DFT results

PtSnS₂Te₂, sheet / hybrid DFT (HSE06) / theoretical Eg^dir: 0.911 eV
L10 PtFe in P4/mmm / DFT (LDA) / magnetic moment per atom: 1.61 μ_B/atom [lab value: net moment = 1.7 μB/atom]
NdMg in P4/mmm, -1% isotropic strain within the (001) plane / PET-OMat-S (machine-learned potential) / energy difference ΔE with respect to the unstrained lattice: 0.628 meV per atom / avg. in-plane stress (+ = tension): -0.345 GPa
VNbN₂ in P3m1 / DFT (r2SCAN) / N(E) within ~0.2 eV of EF: 0.455 states/eV per atom / mean Fermi speed: 2.854 10⁵ m/s
Nb₅ZrCN₅ in P4mm, +1.6% [001] uniaxial strain / DFT (PBEsol) / N(E) within ~0.4 eV of EF: 0.442 states/eV per atom / uniaxial stress (tension positive): 4.783 GPa
WNbTa₂C₄ in P-6m2 / SCAN / N(E) within ~0.2 eV of EF: 0.619 states/eV per atom
chromium diboride (CrB₂) in P6₃/mmc / DFT (PBEsol) / ΔEf: -0.46 eV atom⁻¹ [lab value: CrB2 (P6/mmm): formation enthalpy = -130 kJ/mol, or -0.449 eV/atom (298 K)]
Pt₂SnLa in P4/mmm / PET-MAD-S 1.6 (machine-learned potential) / K0: 102 GPa
Ni3Ga9Si in P63/mmc / DFT (PBE) / unit-cell edge length a: 7.626 Å / lattice parameter c: 7.864 Å
Be₂KBO₃F₂ in R32, -1.6% [11-20] uniaxial strain / DFT (PBEsol) / energy difference ΔE with respect to the unstrained lattice: 1.978 meV per atom / uniaxial stress (tension positive): -3.194 GPa
Sn₂ZrPb₃O₉ in P-3m1 / r²SCAN+rVV10 / ΔEf: -2.02 eV atom⁻¹
La2SnN2S2 in P-6m2, at 1 GPa / revPBE+D3(BJ) / mean atomic volume: 20.3 Å^3/atom
Nb₂CAs MAX phase in P6₃/mmc, +2.4% isotropic strain within the (0001) plane / DFT (PBEsol) / mean atomic volume: 14.4 Å^3/atom
Pb₃C₂Ge in P3m1 / r²SCAN+rVV10+SOC (remark: doubtful: it includes the strain energy of another functional's geometry) / ΔEf: 1.15 eV atom⁻¹
Ni₃PtFe₄ in Cmmm / EAM (force field) / mean atomic volume: 11.5 Å^3/atom
AlGaNP in Cm, -1% isotropic strain within the (010) plane / DFT (PBEsol) / energy difference ΔE with respect to the unstrained lattice: 2.152 meV per atom / avg. in-plane stress (+ = tension): -2.243 GPa
SnHfZn₂O₆ in R3, under +1.5% shear between [0001] and [11-20] / DFT (r2SCAN) (remark: doubtful) / directionally averaged hole effective mass (harmonic mean): 3.334 m₀
YAlN2 in P4/mmm / PET-MAD-S 1.6+D3(BJ) (machine-learned potential) / elastic stiffness coefficient c44: 148.7 GPa
WSSe, sheet, both in-plane lattice constants changed by -0.75% / Stillinger-Weber (force field) (remark: without LO-TO splitting) / highest optical phonon frequency at Γ: 482 cm-1
hexagonal diamond elemental silicon, -2.25% isotropic strain within the (0001) plane / revPBE / energy difference ΔE with respect to the unstrained lattice: 14.79 meV per atom / avg. in-plane stress (+ = tension): -5.222 GPa
stannous sulfide (SnS) in P6₃mc, lattice parameters set to PbS values / rev-vdW-DF2 / N(E) within ~0.2 eV of EF: 0.051 states/eV per atom
Na5LiF6 in C2/m / HSE06@PBE / theoretical Eg^dir: 8.486 eV
scandium orthoaluminate (ScAlO₃) in R3m, +2% strain along [11-20], no Poisson relaxation / DFT (PBEsol) / directionally averaged hole effective mass (harmonic mean): 0.876 m₀ / energy difference ΔE with respect to the unstrained lattice: 3.771 meV per atom / uniaxial stress (tension positive): 6.080 GPa
inverse Heusler Mn2CoGe in F-43m / r²SCAN+rVV10 / theoretical E_gap: 0.00 eV